Simulation summary

crystal	symmetry	system	functional	result	experiment
SrAg2GeS2Se2	P1	(010)-plane biaxial strain: -2%	HSE06	calculated smallest direct gap 1.251 eV; strain energy 3.257 meV atom⁻¹; ⟨σ_∥⟩ (tension positive) -1.008 GPa	-
CsHBr2	I4/mcm	-	HSE06	calculated smallest direct gap 5.657 eV; G_H 4.41 GPa; modulus of elasticity (Hill average) 11.41 GPa; C11 15.08 GPa; C12 8.61 GPa; C13 5.73 GPa	-
palmierite-type Ba3Nb2O8	R-3m	-	PBEsol0	calculated smallest direct gap 6.827 eV	-
delafossite CuGaO2	R-3m	+3.38% shear, axes [1-100] and [0001]	evGW0@PBEsol	calculated smallest direct gap 3.376 eV	unstrained CuGaO2 (Pna21): band gap = 1.47 eV (powder, diffuse reflectance absorption edge)
α-CO	-	-	HSE06+D3	calculated smallest direct gap 8.047 eV	-
YAgMo2O8	P-3m1	-	HSE06	calculated smallest direct gap 5.074 eV	-
GeF4	Fdd2	-	PBE0	calculated smallest direct gap 8.679 eV	-
Na2YBiO4	P2/m	-	r2SCAN	calculated smallest direct gap 2.773 eV	-
CaB2F8	P-3m1	+1.6% biaxial strain in the (0001) plane, other dimensions held	HSE06	calculated smallest direct gap 10.07 eV	-
GaP	R-3m	+4.5% shear, axes [11-20] and [1-100]	PBEsol	calculated smallest direct gap 0.946 eV	unstrained GaP (F-43m): smallest direct gap = 2.88 eV (0 K, optical absorption)
Al5GaP5As	Pmm2	-	DD-r2SCANH	calculated smallest direct gap 2.474 eV	-
ordered Mg0.8Cd0.2S0.8Te0.2	I4/m	-	sX-LDA	calculated smallest direct gap 1.876 eV	-
C4H6O2S2	P-1	at p = 1.5 GPa	DD-r2SCANH	calculated smallest direct gap 5.316 eV	-
In4Al2P3As3	P3m1	-	HSE06	calculated smallest direct gap 1.431 eV; median energy of optical transitions 4.786 eV	-
Cs2N3I	P4/mbm	constrained to the Cs2N3Br lattice	r2SCAN	calculated smallest direct gap 4.488 eV	-
ordered NaInS1.5Te0.5	C2	constrained to the Ag2In2S3Te lattice	HSE06	calculated smallest direct gap 2.906 eV; hole conductivity effective mass (directional harmonic mean) 0.783 mₑ	-